DFT results

* Ta5Si3 [Fmmm, No. 69], Mn_Si (10-fold site), 1 in 12: GGA-PBEsol electronic density of states near the Fermi level (within about 0.4 eV) 0.410 states/eV per atom, near-EF spin polarization -4.42 %, total spin moment per cell 2.889 μ_B, largest local magnetic moment (spin contribution) 2.316 μ_B
* Sn2Pd4ScMg [R-3m, No. 166], V_Mg[0], 32-atom cell: HSE electronic density of states near the Fermi level (within about 0.4 eV) 0.363 states/eV per atom
* ScSe [P6_3/mmc, No. 194], S_Se (site 1 of 2), 1 in 16: mBEEF electronic density of states near the Fermi level (within about 0.4 eV) 0.466 states/eV per atom
* MoTiSiC3 [P3m1, No. 156], N_C (site 1 of 6), 1 in 18: r²SCAN electronic density of states near the Fermi level (within about 0.4 eV) 0.356 states/eV per atom
* Nb3B2 [P4/mbm, No. 127], Sn_Nb (6-fold site), 1 in 18: vdW-DF3-opt2 electronic density of states near the Fermi level (within about 0.4 eV) 0.352 states/eV per atom
* Pd3YMg2 [P4/mmm, No. 123], O_i[0], 24-atom cell: r²SCAN electronic density of states near the Fermi level (within about 0.4 eV) 0.359 states/eV per atom
* ScPd5Te [P4/mmm], neutral C interstitial, 28-atom cell: AM05 electronic density of states near the Fermi level (within about 0.4 eV) 0.463 states/eV per atom
* Bi5GaBa2 [I4mm, No. 107], Pb_Bi (12-fold site), 1 in 20: r²SCAN (remark: doubtful) electronic density of states near the Fermi level (within about 0.4 eV) 0.453 states/eV per atom
* Al2GaIn3Mn6 [Cm, No. 8]: GGA-PBEsol electronic density of states near the Fermi level (within about 0.4 eV) 0.600 states/eV per atom, near-EF spin polarization -35.87 %, largest local magnetic moment (spin contribution) 2.629 μ_B, mixing energy relative to Mn3Ga2Al and Mn3In2Al in the Cmmm structure 19.39 meV atom⁻¹
* Co2N [Pbcn, No. 60], V_Co[0], 24-atom cell: HSE electronic density of states near the Fermi level (within about 0.4 eV) 0.422 states/eV per atom
* fluorite-type PtAl2 [Fm-3m], Zn substituting for Pt, 25% Zn: LAK electronic density of states near the Fermi level (within about 0.4 eV) 0.339 states/eV per atom
* TiIrGe [P-6m2]: LDA electronic density of states near the Fermi level (within about 0.4 eV) 0.638 states/eV per atom
* Ni2HfSi2 [I4/mmm, No. 139], In_Si, 1 in 10: LDA electronic density of states near the Fermi level (within about 0.4 eV) 0.577 states/eV per atom
* Cu3Pt3Ti2 [R32, No. 155], Zn_Pt, 1 in 12: r²SCAN electronic density of states near the Fermi level (within about 0.4 eV) 0.317 states/eV per atom
* Cu7Ag [Cmmm, No. 65], C_i[0], 32-atom cell: r²SCAN electronic density of states near the Fermi level (within about 0.4 eV) 0.291 states/eV per atom
* CuSeO4 [Pnma, No. 62]: r²SCAN electronic density of states near the Fermi level (within about 0.4 eV) 0.042 states/eV per atom, near-EF spin polarization -96.79 %, largest local magnetic moment (spin contribution) 0.729 μ_B [expt.: ordered moment 0.9 μB (for Cu, give or take 0.1, at 7.2 K, by neutron diffraction, on a powder)]